Task: estimate the HSE06@PBE result for the (100) surface of monoclinic GaAlO3 (C2/m) (5.9 Å film).
Answer: E_vac − E_CBM 3.55 eV

Q: What does PBEsol+D3(BJ) give for fcc copper?
A: The DOS within ~0.2 eV of E_F is 0.298 states/eV per atom and the mean Fermi velocity ⟨v_F⟩ is 10.93 10⁵ m/s.

Q: What does PBE+D3(BJ) give for the (112̄0) facet of Ga₂AlPAs₂ (P3m1, #156) (7.9 Å thick film)?
A: The E_vac − E_CBM is 4.12 eV.

Q: What does DFT (LDA) give for the (100) surface of Ga2S3 (Imm2) (3.6 Å film)?
A: The ionization potential (IP) is 6.40 eV.

Task: estimate the hybrid DFT (HSE06) result for bismuth replacing molybdenum (Bi_Mo) (site 2 of 3) in WMo₃S₈ (Pmm2, #25) (1 of 6 replaced) (remark: doubtful: the step to a band edge, which was taken from another method's bands, may not hold here).
Answer: theoretical occupied-unoccupied gap 0.000 eV

Task: estimate the hybrid DFT (HSE06) result for a neutral silicon-on-germanium antisite defect (Si_Ge) in Mg₂GeSiN₄ (Pc, #7) (simulation box of 32 atoms).
Answer: theoretical largest gap near E_F 4.834 eV and theoretical occupied-unoccupied gap 4.834 eV

Task: estimate the DFT-PBE result for C substituting for As in wurtzite GaAs (P63mc) (12.5% C).
Answer: a 3.958 angstrom, lattice constant c 6.541 angstrom, ⟨d⟩ from the doped site to its 4 NNs 2.084 angstrom and relative change in volume per atom -7.345 %

Task: estimate the DFT-PBE result for the (112̄0) facet of MgCdZn₂S₄ (P3m1, #156) (9.9 Å thick film).
Answer: ionization potential (IP) 6.02 eV

Task: estimate the LAK result for HgTe (F-43m).
Answer: volume 38.0 Å^3/atom
In experiments on it, the volume is 33.50 Å³/atom (diffraction).

Task: estimate the DFT (LDA) result for a sheet of BiTeI (P3m1) (1 layer).
Answer: directionally averaged hole effective mass (harmonic mean) 0.699 m_e

Task: estimate the DFT-PBE result for the (100) facet of β-gallium oxide (C2/m, #12) (6.0 Å thick film) (remark: doubtful: it includes the strain energy of another functional's geometry).
Answer: surface energy γ 0.39 J/m^2

Task: estimate the CHGNet 0.3.0 (machine-learned potential) result for LaRu3C2 (P6/mmm).
Answer: volume 13.2 Å^3/atom

Q: What does DFT (r2SCAN) give for a neutral calcium self-interstitial (Caᵢ) in CaBe₂As₂ (P3̄m1, #164) (45-atom simulation cell, with respect to the elemental phases) (remark: doubtful)?
A: The formation energy E_f is 2.27 eV.

Q: What does DFT-PBEsol give for the (100) facet of WIrO₄ (P4̄2₁m, #113) (9.2 Å thick film)?
A: The E_vac − E_CBM is 5.13 eV.

Task: estimate the DFT (r2SCAN) result for cubic boron phosphide.
Answer: volume 11.7 Å^3/atom
In the lab, it shows a volume of 11.77 Å³/atom (diffraction).

Q: What does DFT-PBE give for Mg₄ZnO₅ (C2/m, #12) (remark: doubtful: it includes the strain energy of another functional's geometry)?
A: The ΔH_f is -2.40 eV per atom.

Task: estimate the DFT-PBEsol result for the (100) facet of yttrium tantalate (I4̄m2, #119) (8.0 Å thick film) (remark: doubtful: it includes the strain energy of another functional's geometry).
Answer: surface energy γ 0.71 J/m^2

Task: estimate the DFT-PBEsol result for As substituting for Te (site 1 of 4) in W3MoTe8 (P-6m2) (12.5% As).
Answer: theoretical occupied-unoccupied gap 0.000 eV

Task: estimate the DFT-PBE result for ScCoTe (F4̄3m, #216).
Answer: volume 18.5 Å^3/atom

Q: What does DFT-PBE give for a neutral Ge vacancy (site 4 of 4) in GeSi2 (Cm) (36-atom cell)?
A: The average outward displacement of the defect's nearest neighbors is -0.247 angstrom and the greatest distance moved by any host atom is 0.456 angstrom.

Task: estimate the DFT-PBE result for the (0001) facet of 4H-silver (11.8 Å thick film).
Answer: DOS within ~0.2 eV of E_F 0.284 states/eV per atom

Q: What does DFT-PBEsol give for a slab model of the (101̄0) surface of zirconium nitride (about 8 Å thick, with tungsten in place of the outermost zirconium)?
A: The work function φ is 4.15 eV.

Task: estimate the DFT (LDA) result for a two-dimensional structure of ZrTiSnSe₆ (Cm, #8) (2 ML).
Answer: DOS within ~0.2 eV of E_F 0.187 states/eV per atom

Q: What does DFT-PBE give for HfScN₂ (P4/mmm, #123)?
A: The DOS within ~0.4 eV of E_F is 0.203 states/eV per atom.